DFT results

| Compound | Symmetry | System | measured | Functional | Remark | E_form [eV/atom] |
|---|---|---|---|---|---|---|
| HfSe2Te2Zr | Pm | - | - | PBE+D3(BJ) | - | -1.09 |
| GaAlBi2 | P3m1 | - | - | GGA-PBE | - | 0.05 |
| IrNiSi | F-43m | - | - | GGA-PBEsol | - | 0.00 |
| Sn2GeSiO8 | I-4 | - | - | GGA-PBEsol | - | -1.92 |
| As4CoCr3 | P2/m | - | - | GGA-PBEsol | - | -0.16 |
| MgPb2S6Sn3 | P4/mmm | - | - | GGA-PBE | - | -0.58 |
| SrCaPCl | P4/mmm | - | - | PET-MAD-S 1.6 (machine-learned potential) | - | -1.85 |
| zirconium monocarbide (ZrC) | P63mc | starting from P63mc structure 2 | ZrC (Fm-3m): formation enthalpy -207.1 kJ/mol (298 K) | rSCAN | doubtful: it includes the strain energy of another functional's geometry | -0.52 |
| Cd2CrNiPt2 | R3m | - | - | GGA-PBE | not the ground state | 0.20 |
| PdSn4 | Ccce | - | formation enthalpy -135 kJ/mol | GGA-PBE | doubtful: it includes the strain energy of another functional's geometry | -0.21 |
| CoS3Sn | R3c | FM | - | GGA-PBE | - | -0.28 |
| boron phosphide (BP) | P-6m2 | - | BP (F-43m): formation enthalpy -115 kJ/mol, or -0.598 eV per atom (give or take 0.024, from β-rhombohedral boron and white phosphorus, at 298 K, by fluorine combustion calorimetry) | MACE-MPA-0 (machine-learned potential) | - | 0.99 |
| I3NaPb | Pm-3m | - | - | MS2 | - | -0.82 |
| Ge2SiSn | P3m1 | 17% unlike-species pairs, P3m1 ordering | - | PET-OMAD-S (machine-learned potential) | - | 0.07 |
| Al8C3Si3 | Cm | - | - | MACE-MPA-0 (machine-learned potential) | - | 0.07 |
| Ge3Si3N8 | C2 | - | - | DFT-LDA | doubtful: it includes the strain energy of another functional's geometry | -0.85 |
| Au2CdGeRu2 | P-6m2 | - | - | GGA-PBEsol | doubtful: it includes the strain energy of another functional's geometry | 0.28 |
| indium niobate (InNbO4) | Cmmm | - | - | SevenNet-l3i5 (machine-learned potential) | - | -2.11 |
| AgIO4 | I-42m | - | - | DFT-LDA | doubtful: it includes the strain energy of another functional's geometry | -0.11 |
| SSe3Te2Zn6 | P3m1 | - | - | r2SCAN meta-GGA | - | -0.73 |
| HfTaSi2 | Cmmm | - | - | GGA-PBE | - | -0.33 |
| FeGa2Pt | P4/mmm | - | - | GGA-PBEsol | - | -0.36 |
| TbNi9Si2 | I41/amd | - | - | GGA-PBE | - | -0.48 |
| B4FeMnW4 | P4/m | - | - | DFT-LDA | doubtful: it includes the strain energy of another functional's geometry | -0.47 |